First-principles data

Compound; Space group; System; Theory; Result; experiment
LaMgPS; No. 166; -; B3PW91; calculated smallest direct gap 3.074 eV; -
LiCaCl3; Cmc21; +2.25% shear strain between [001] and [010]; DD-PBE0; calculated smallest direct gap 8.266 eV; -
SNF; P-421c; at 3 GPa; evGW0@r²SCAN; "calculated smallest direct gap 6.316 eV; median energy of the optical transitions 11.98 eV"; -
WSe2; No. 187; under an applied pressure of 0.5 GPa; HSEsol; calculated smallest direct gap 1.946 eV; WSe2 (P63/mmc) at ambient pressure: smallest direct gap = 1.62 eV (300 K, piezoreflectance)
Ag2InF5; No. 63; -; HSE06 hybrid DFT; calculated smallest direct gap 3.079 eV; -
AlB6Sb7; No. 146; -; r2SCAN meta-GGA; calculated smallest direct gap 1.939 eV; -
hcp Ar; No. 194; -; HSE06+D3; "calculated smallest direct gap 10.20 eV; energy relative to the fcc structure -0.13 meV/atom"; Ar (Fm-3m): band gap = 14.2 eV (exciton series limit in absorption and reflection)
C6H8N10O10; No. 2; -; HSE06+D3; calculated smallest direct gap 3.594 eV; -
GaAl5P4As2; No. 8; +2% biaxial strain parallel to (001); DFT-LDA; calculated smallest direct gap 1.311 eV; -
In3Ga2P2As3; No. 44; -3.6% biaxial strain parallel to (010); HLE17; calculated smallest direct gap 0.432 eV; -
ZnAl4As4S; No. 160; -3.6% biaxial strain parallel to (0001); DFT-LDA; calculated smallest direct gap 1.164 eV; -
CdBr2; -; sheet; HSE06 hybrid DFT; calculated smallest direct gap 4.291 eV; -